First-principles data

Task: estimate the HSE result for CuInSi4As4 (P1).
Answer: ΔHf -0.11 eV/atom

Measurements on CsPbF3 (Pm-3m) find a density of 6 g/cm³.
Task: estimate the r2SCAN+rVV10 result for CsPbF3 (P1).
Answer: density 6.06 g/cm^3 and cohesive energy (E_coh) 4.04 eV/atom

Q: What does r²SCAN give for Ba2ZrTiO6 (P4mm)?
A: The εs is 52.7.

Measurements on NaScF4 (P31) find a volume of 12.50 Å³/atom (293 K, diffraction).
Q: What does r²SCAN give for sodium tetrafluoroscandate (NaScF4) (P4/nbm)?
A: The average volume per atom is 11.8 Å^3/atom.

Task: estimate the r²SCAN result for Li3Ir (Fm-3m).
Answer: density 6.79 g/cm^3, energy above the convex hull of competing phases 268 meV/atom and N(EF) 0.16 per eV per atom

Task: estimate the r2SCAN, for the best-conducting or the mean polarisation result for TiNbS4 (P2/m) (remark: above a zero of ε1 at 1.14 eV that is too damped to count).
Answer: first plasmon energy Ep (best-conducting or mean polarisation) 20.85 eV

Q: What does vdW-DF-cx give for Bi3TeI (R3m)?
A: The net magnetization is 0.00 μB per atom.

Task: estimate the HSE result for Li2ZnGe (F-43m).
Answer: calculated energy band gap 0.35 eV

Q: What does GGA-PBEsol give for rock-salt yttrium monosulphide (Fm-3m)?
A: The electron-phonon resistivity at 300 K along the direction of highest conductivity is 18.86 μΩ cm, the electrical resistivity anisotropy ratio (max/min) is 1.00 and the resistivity of a square wire of width 8 nm at 300 K is 27.4 μΩ cm.

Task: estimate the GGA-PBEsol result for Ba6Pd2Si (P-62m).
Answer: net magnetization 0.00 μB per atom

Q: What does r2SCAN, averaged at 300 K give for LuCuSe2 (P3m1)?
A: The average hole effective mass is 0.737 mₑ.

Task: estimate the r2SCAN+rVV10 result for Cs2PdAuI5 (Pmm2).
Answer: calculated smallest direct gap 0.85 eV

Task: estimate the r²SCAN result for SrCa2P2 (P-3m1).
Answer: net magnetization 0.00 μB per atom

Task: estimate the r2SCAN+rVV10 result for yttrium trichloride (YCl3) (C2/m).
Answer: net magnetization 0.00 μB per atom

Task: estimate the r2SCAN+rVV10 result for calcite-type scandium orthoborate.
Answer: εs 12.9

Task: estimate the r2SCAN+rVV10 result for monoclinic copper germanium sulphide.
Answer: net magnetization 0.00 μB per atom